First-principles data

Task: estimate the r2SCAN+U result for cubic perovskite SrCoO3 (space group Pm-3m).
Answer: atomic volume 11.2 Å3/atom
When it is measured, the volume is 11.23 Å³/atom (diffraction).

Q: What does r²SCAN give for Ga3O4 (space group P-1)?
A: The ΔHf is -1.90 eV/atom.

Q: What does r2SCAN+DMFT at 600 K with a fixed double counting give for Nb5Ge3 (space group I4/mcm)?
A: The magnetic-ion contribution to the states at the poorer edge of the DMFT gap (0 if there is no gap or a wide band sets it) is 0.00 %.

Task: estimate the r2SCAN+rVV10 result for CuMgAlTe3 (space group C2221).
Answer: ΔHf -0.59 eV/atom

Q: What does LDA+U, by the generalised Bloch theorem give for diiron nickel tetraoxide (space group I2_12_12_1)?
A: The energy lowering from the most stable collinear to a spiral spin structure, calculated with generalised Bloch boundary conditions is 9.8 meV per magnetic atom.

Task: estimate the r²SCAN result for Ga2IrO5 (space group P2/m).
Answer: ΔHf -1.60 eV/atom

Task: estimate the r2SCAN+U result for CoHf2O5 (space group Cmc2_1).
Answer: calculated minimum direct energy gap 3.86 eV

Task: estimate the r2SCAN+rVV10 result for TcCCl7 (space group P-1).
Answer: largest site-resolved magnetic moment 1.85 μB, Js 0.00 T and min(E_non-FM) − EFM -3 meV per magnetic atom